[PET-OMat-S (machine-learned potential)] Ni2Li (space group P-3m1): maximum zone-centre phonon frequency ω_max of the modelled cell = 562.6 1/cm
[hybrid DFT (HSE06)] orthorhombic Fe2NiPd (space group Cmmm): computed VBM–CBM gap = 0.00 eV
[GFN1-xTB (tight binding)] cubic AlIn3N4 (space group P-43m), with the lattice vectors of ScIn3N4 (remark: without LO-TO splitting): maximum zone-center phonon frequency (no LO-TO splitting) = 697 1/cm
[DFT (PBEsol)] cubic SrHfF6 (space group Fm-3m): static k value = 5.1
[DD-r2SCANH] baddeleyite-type titanium(IV) oxide, [100]–[010] shear strain: +4.5%: computed lowest direct band-gap energy E_dir = 4.086 eV; vs measured: unstrained TiO2 (anatase, I41/amd): smallest direct gap = 3.5 eV
[hybrid DFT (HSE06)] orthorhombic W5Ag (space group Cmmm), (001)-plane biaxial strain: +2%, cell clamped out of plane: mean density of states in a window of roughly ±0.2 eV centred on E_F = 0.605 states/eV per atom, ΔE vs. the undeformed cell = 24.96 meV atom⁻¹, ⟨σ_∥⟩ (tension positive) = 11.74 GPa
[PET-MAD-S 1.6 (machine-learned potential)] triclinic Ge4TeSeS4 (space group P1) (remark: doubtful: it relaxed to a cell whose proportions differ from the given one's by over 8%): incompressibility = 9 GPa
[DFT (PBEsol)] monoclinic BiO2 (dibismuth tetroxide) (space group C2/c), uniaxially strained by +3% along [001], zero transverse strain: computed lowest direct band-gap energy E_dir = 1.273 eV; vs measured: unstrained BiO2 (C2/c): band gap = 2.0 eV (powder)
[SOGGA] tetragonal LaAgMgIn4 (space group P4/mmm): mean density of states in a window of roughly ±0.2 eV centred on E_F = 0.423 states/eV per atom
[PET-OMat-S (machine-learned potential)] monoclinic TaW2S4 (space group C2/m), with the lattice vectors of VW2S4: lowest optical phonon frequency at Γ (imaginary shown as negative) = 111.1 1/cm
[OFR2] trigonal KRhSe2 (space group P-3m1): harmonic average of the effective mass of holes over crystal directions = 1.386 mₑ
[PBEsol on HSE06 bands+SOC] monoclinic YScAl2N4 (space group P2/m): directionally averaged electron mobility at 300 K = 359.4 cm2/V·s, electron mobility at 300 K averaged over directions in the strained plane = 359.8 cm2/V·s, μ_e,⊥(300 K) along the strain-plane normal = 358.6 cm2/V·s, μ_h (300 K, directional average) = 241.6 cm2/V·s, average hole mobility in the strained plane at 300 K = 265.7 cm2/V·s, hole mobility μ_⊥ at 300 K (perpendicular to the strain plane) = 193.3 cm2/V·s